Calculated properties

GGA-PBEsol predicts that wurtzite SiGe (space group P63mc) (-1.5% uniaxial strain along [11-20]) has a calculated minimum direct energy gap of 0.323 eV. PBE0@PBE gives LaAlO3 (space group P3m1) a calculated minimum direct energy gap of 4.748 eV. As measured, LaAlO3 (R-3c) has a band gap of 5.6 eV (single crystal, optical measurement).